Calculated properties

We ran PBEsol on HSE06 bands+SOC on Ga2AlN3 in I-4m2 and found that its 300 K electron mobility averaged over x, y and z is 1212 cm2/V·s, its electron mobility perpendicular to the c axis at 300 K is 1208 cm2/V·s, its electron mobility parallel to c at 300 K is 1220 cm2/V·s, its mean μe in the strained plane at 300 K is 1208 cm2/V·s, its cross-plane electron mobility (normal to the strained plane, 300 K) is 1220 cm2/V·s and its hole mobility at 300 K averaged over x, y and z is 70.27 cm2/V·s.
We ran LDA on N2 Si1 Ta1 in P3m1 and found that its theoretical energy gap is 0.00 eV.
When wurtzite BP (at a pressure of 6 GPa) is calculated with r²SCAN+rVV10, the cell volume per atom is 11.2 Å³ per atom. As measured, BP (F-43m) at ambient pressure has a volume of 11.68 Å³/atom (diffraction).
We ran r2SCAN on Zr2NbCN2 in P3m1 and found that its electronic DOS in a window of about ±0.2 eV centered on the Fermi energy is 0.304 states/eV per atom, its Hill-averaged shear modulus GH is 172.3 GPa, its Hill-averaged Young's modulus is 425.5 GPa, its elastic stiffness constant C11 is 486.5 GPa, its elastic stiffness constant C12 is 136.8 GPa and its elastic stiffness constant C13 is 175.0 GPa.
When Ba1 Cu2 Se2 in I4/mmm ((001) in-plane biaxial strain of -0.5%) is calculated with PBE, the cell volume per atom is 21.9 Å³ per atom. As measured, unstrained Ba1 Cu2 Se2 (I4/mmm) has a volume of 21.52 Å³/atom (diffraction).
When Sr2ZnN2 in I4/mmm (+2.25% biaxial strain in the (001) plane) is calculated with PBEsol, the E_strained − E_unstrained is 7.784 meV/atom and the mean biaxial stress (tension positive) is 2.906 GPa.
We ran r2SCAN on zinc-blende GaAs in F-43m (at 1.5 GPa) and found that its cell volume per atom is 22.5 Å³ per atom. In the lab, GaAs (F-43m) at ambient pressure shows a volume of 22.59 Å³/atom (diffraction).
When B2 HfRu in Pm-3m is calculated with PBE, the electronic DOS in a window of about ±0.2 eV centered on the Fermi energy is 0.215 states/eV per atom, the orientationally averaged unscreened plasma frequency is 4.410 eV and the (ρλ)_avg over directions is 20.73 10⁻¹⁶ Ω m².
When B6 Nb2 Ti1 in R-3m is calculated with PET-OMAD-S (machine-learned potential), the transverse wave speed cT in a polycrystalline solid is 5.771 km s⁻¹ and the Debye temperature derived from elastic moduli is 912.8 K.
We ran PET-OMAD-S (machine-learned potential) on CsCl-type LaCd in Pm-3m (at 3 GPa) and found that its cell volume per atom is 27.4 Å³ per atom. Experimentally, LaCd (Pm-3m) at ambient pressure has a volume of 29.89 Å³/atom (diffraction).
We ran PBEsol on Ba1 Mg2 Sb2 in P-3m1 ((0001) in-plane biaxial strain of +0.8%) and found that its theoretical minimum direct energy gap is 1.421 eV.
When Al2 Nb1 Ru1 in I-4m2 is calculated with PET-OMat-S (machine-learned potential), the heat of formation is -0.35 eV atom⁻¹.
We ran PBEsol on rock-salt BaS in Fm-3m (at a pressure of 6 GPa) and found that its lattice constant a is 6.130 angstrom, its mass per unit volume is 4.884 g/cm³, its mean nearest-neighbor separation is 3.065 angstrom, its min. S–1NN distance is 3.065 angstrom, its longest S bond length in the first coordination shell is 3.065 angstrom and its change in cell volume is -9.707 %. Experiment gives BaS (Fm-3m) at ambient pressure a density of 4.25 g/cm³ (given as specific gravity). Experiment gives BaS (rock salt, Fm-3m) at ambient pressure a = 6.39 Å.
When Al1 Nb2 Ti1 in P4/mmm is calculated with PBE, the electronic DOS in a window of about ±0.2 eV centered on the Fermi energy is 1.075 states/eV per atom and the average vF is 2.553 10⁵ m/s.
We ran PBEsol on GaBAs2 in P-4m2 and found that its mass per unit volume is 5.318 g/cm³, its mean nearest-neighbor separation is 2.214 angstrom, its average nearest-neighbor distance around Ga (CN = 4) is 2.401 angstrom and its average nearest-neighbor distance around B (CN = 4) is 2.151 angstrom.
When ScInN2 in R-3m (+3.6% shear strain between [0001] and [1-100]) is calculated with PBEsol, the vL (polycrystal) is 7.200 km s⁻¹, the transverse wave speed cT in a polycrystalline solid is 4.084 km s⁻¹ and the Debye temperature derived from elastic moduli is 593.6 K.